DFT results

Au2 Ba1 (Pnma) / PBE / volume per atom: 30.2 Å³ per atom [measured: Au2 Ba1 (P6/mmm): volume 27.44 Å³/atom (diffraction)]
Cu2 Gd1 Te4 Y1 (Cccm) / r2SCAN / formation energy from the elements: -1.00 eV per atom
As1 Li8 Si1 (R-3m) / PBE / magnetic moment: 0.00 μB/atom
N6 O1 P4 (C2) / r2SCAN+rVV10 / formation energy from the elements: -0.68 eV per atom
fluorite-type strontium bromide / HSE06 / computed minimum direct band gap: 5.64 eV
B1 Ga1 Mg2 O5 (P2/m) / r2SCAN / magnetic moment: 0.00 μB/atom
CuC4N3 (R-3c) / r2SCAN / computed minimum direct band gap: 1.99 eV
Li4NbS2Cl3 (R3m) / HSE06+D3 / volume per atom: 14.8 Å³ per atom
F1 O5 V3 (Pc) / r2SCAN+U+rVV10 / maximum local magnetic moment: 1.44 μ_B / net magnetization: 0.51 T / magnetic energy difference ΔE = E_other − EFM (lowest-energy other order): 20 meV per magnetic atom
Heusler LuPt2In / r2SCAN / Young modulus: 84 GPa
Co2 Os1 Pd2 (P4/mmm) / r2SCAN / theoretical density: 13.12 g/cc / cohesion energy: 5.03 eV per atom / density of states at the Fermi level: 0.911 per eV per atom
Co1 O4 Ta1 (I41md) / r2SCAN / magnetic moment: 0.00 μB/atom
N3 O1 U5 (P21/m) / r2SCAN (remark: the magnetic order is undecided) / magnetic moment: 0.00 μB/atom
B2 F1 O5 Ti1 Tl1 (Cc) / r2SCAN / magnetic moment: 0.00 μB/atom
Fe3 N2 (Pnma) / r2SCAN / computed band gap: 0.00 eV
cubic NaMn7O12 / r2SCAN / maximum local magnetic moment: 3.33 μ_B / net magnetization: 1.56 T / absolute spin polarisation at the Fermi level: 100 %
Br1 O2 Pb1 Sb1 (Cmcm) / r2SCANh / computed minimum direct band gap: 2.93 eV / theoretical density: 7.31 g/cc / E_hull (compound itself excluded from the hull): -42 meV/atom [measured: Br1 O2 Pb1 Sb1 (alloy, I4/mmm): band gap 2.67 eV (UV/Vis diffuse reflectance)]
Br8 Cs3 H1 Mo2 (Cm) / r2SCAN+U+rVV10 / formation energy from the elements: -1.32 eV per atom
Cu1 F6 Na1 Ni1 (R3) / r2SCAN / computed band gap: 0.53 eV
Ba2 O4 Th1 (Cmce) / r2SCAN / volume per atom: 20.0 Å³ per atom
Al1 Co8 (I4/mmm) / r2SCAN / formation energy from the elements: -0.07 eV per atom
LiFeSiO4 (Pc) / r2SCAN+U / theoretical density: 3.04 g/cc / E_hull (compound itself excluded from the hull): 70 meV/atom
Fr1 Gd1 O7 V2 (R3m) / r2SCAN / computed band gap: 3.31 eV
Rh3 S2 Tl2 (R-3m) / r2SCAN / theoretical density: 9.87 g/cc / E_hull (compound itself excluded from the hull): -53 meV/atom / cohesion energy: 4.18 eV per atom / density of states at the Fermi level: 0.58 per eV per atom
Ir2 Lu2 Sc1 (R-3) / r2SCAN / formation energy from the elements: -0.91 eV per atom
Mn2 P2 Pa1 (Pnma) / r2SCAN / theoretical density: 8.06 g/cc / cohesion energy: 4.74 eV per atom / density of states at the Fermi level: 0.635 per eV per atom
iron thiogallate (P-3m1) / HSE06 / computed band gap: 1.79 eV
Mn3 S2 Se1 (Cmc21) / a test of r2SCAN's magnetic order (no splitting calculated) / average altermagnetic spin splitting (HSE06): 0.000 eV
Bi1 Mg3 Pt1 Rh3 (R-3m) / r2SCAN / formation energy from the elements: -0.51 eV per atom
Ba2 Ga1 Ge1 N1 (P21/m) / r2SCAN / theoretical density: 5.29 g/cc / E_hull (compound itself excluded from the hull): -46 meV/atom / cohesion energy: 3.87 eV per atom
B1 Pd2 (Pnma) / r2SCAN / theoretical density: 9.81 g/cc / E_hull (compound itself excluded from the hull): 131 meV/atom / cohesion energy: 4.94 eV per atom / density of states at the Fermi level: 0.28 per eV per atom [measured: B1 Pd2 (orthorhombic, Pnnm): density 9.93 g/cm³ (theoretical density)]
In2 Mg1 S8 Zr2 (Imm2) / r2SCAN / magnetic moment: 0.00 μB/atom